With PBE, we obtain for tetragonal Sr2AsNbO6 in P4/mmm, #123 a volume of 13.6 Å^3/atom.
Calculations on HfMoCO in P3m1 with PET-OMAD-S (machine-learned potential) yield a volume of 11.1 Å^3/atom.
With PBE, we obtain for hexagonal CsLuMn2O6 in P-6m2, #187 (external pressure of 1.5 GPa) a volume of 12.9 Å^3/atom.
With optB88-vdW, we obtain for 1T-PtTe2 a volume of 27.0 Å^3/atom. As measured, PtTe2 (P-3m1) has a volume of 24.43 Å³/atom (diffraction).
With PBE, we obtain for monoclinic ordered Ga1.5In0.5O3 in Cm, #8 a volume of 11.9 Å^3/atom.
Calculations on trigonal RhCuSbAs in P3m1, #156 with PET-OMat-S (machine-learned potential) yield a volume of 18.2 Å^3/atom.
With SevenNet-0 (machine-learned potential), we obtain for monoclinic ordered NiSi0.125Ge0.875 in Pm, #6 (biaxially strained by +1.6% in the (001) plane) a volume of 13.5 Å^3/atom.
With PET-OMat-S (machine-learned potential), we obtain for hexagonal TaWNi6 in P-6m2, #187 a volume of 12.1 Å^3/atom.